Computed values

According to PBE, orthorhombic InS (indium sulfide) (Pccn) has a total magnetic moment per atom of 0.00 μ_B/atom.

According to r2SCAN, tetragonal ordered Cs0.5Na0.5Co2As2 (I4mm) has a formation energy from the elements of -0.31 eV atom⁻¹.

At the r2SCAN level, hexagonal NiPdSi (nickel palladium silicide) (P-62m) shows a shear modulus of 69.7 GPa and a tensile modulus of 188 GPa.

According to r2SCAN, monoclinic Nd6O10 (C2/m) has a formation energy from the elements of -3.41 eV atom⁻¹.

According to a test of r2SCAN+U's magnetic order (no splitting calculated), tetragonal NiMn2O6 (nickel manganese oxide) (P42/mnm) has an average altermagnetic spin splitting (HSE06) of 0.000 eV.

At the r2SCAN level, tetragonal YFe2B2 (yttrium iron boride) (I4/mmm) shows a calculated E_gap of 0.00 eV.

At the r2SCAN level, orthorhombic K3VO4 (potassium vanadium oxide) (Pmn21) shows a total magnetic moment per atom of 0.00 μ_B/atom.

At the r2SCAN+U level, monoclinic BaCo3Al2O7 (barium cobalt aluminum oxide) (Cm) shows a calculated smallest valence-to-conduction band separation at the same k-point of 2.69 eV.

According to r2SCAN, tetragonal W5Si3 has a DOS(EF)/(mean DOS on the fuller side) of 0.72 and an avg. density of states g(E) (fuller side) of 0.64 per eV per atom.

At the the learned potential PET-OMATPES, at its own relaxed structure and not DFT's level, monoclinic Mn3B2O6 (C2/m) shows a relaxed volume (MLIP only) of 10.65 A^3/atom, a MLFF formation energy at the MLFF-optimized geometry of -2.250 eV atom⁻¹ and an energy relative to competing phases after MLIP-only relaxation of 25 meV per atom.

At the r2SCAN+rVV10 level, monoclinic Ca2Al2Se5 (calcium aluminum selenide) (P21) shows a formation energy from the elements of -1.53 eV atom⁻¹.

At the r2SCAN level, hexagonal Zr3Nb2BeGe3 (zirconium niobium beryllium germanide) (P63/mcm) shows a formation energy from the elements of -0.71 eV atom⁻¹.

According to r2SCAN, tetragonal MgP2N4 (I-4) has a calculated E_gap of 4.63 eV.

At the r2SCAN level, tetragonal Cs4Fe3RuO8 (cesium iron ruthenium oxide) (P-4) shows a formation energy from the elements of -1.57 eV atom⁻¹.

At the HSE06 level, Li2TiGeO5 (Pmn21) shows a calculated smallest valence-to-conduction band separation at the same k-point of 5.81 eV.

According to r2SCAN+rVV10, hexagonal ScHTe (P-6m2) has a volumetric mass density of 5.82 g/cm³, a decomposition energy ΔEd (compound minus competing phases) of -10 meV per atom and a cohesive energy per atom of 4.11 eV atom⁻¹.

According to PBE, cubic Cs4Au3Br (cesium gold bromide) (Im-3m) has an atomic volume of 42.1 A^3/atom.

According to r2SCAN+rVV10, tetragonal BaMn2As2 (barium manganese arsenide) (I4/mmm) has a maximum local magnetic moment of 3.90 μB, a μ0M of 0.00 T and an energy gain of the FM state over the most stable alternative spin configuration of -450.6 meV per magnetic atom. When it is measured, the ordered moment is 3.88 μB (for Mn, at 10 K, by neutron diffraction, on a powder).

At the r2SCAN+rVV10 level, LaRuI (P-3m1) shows a maximum local magnetic moment of 0.49 μB, a μ0M of 0.06 T, a magnitude of the spin polarization at the Fermi level of 33 % and an energy gain of the FM state over the most stable alternative spin configuration of 0.0 meV per magnetic atom.

According to r2SCAN+rVV10, monoclinic Cr2C3N6 (C2/m) has a calculated smallest valence-to-conduction band separation at the same k-point of 1.71 eV.

At the r2SCAN+rVV10 level, cubic PbCsCl3 (Pm-3m) shows a formation energy from the elements of -1.81 eV atom⁻¹.

At the PBE level, pyrite-type OsS2 (Pa-3) shows a formation energy from the elements of -0.37 eV atom⁻¹. In experiments on OsS2 (Pa-3), the formation enthalpy is -147 kJ/mol.

At the r2SCAN+rVV10 level, tetragonal PbTiO3 (P4mm) shows an atomic volume of 12.7 A^3/atom. Experiment gives PbTiO3 (P4mm) a volume of 12.62 Å³/atom (298 K, diffraction).

According to r2SCAN+rVV10, rhombohedral Co2TlSbO6 (R-3) (spin polarization neglected) has an atomic volume of 13.2 A^3/atom.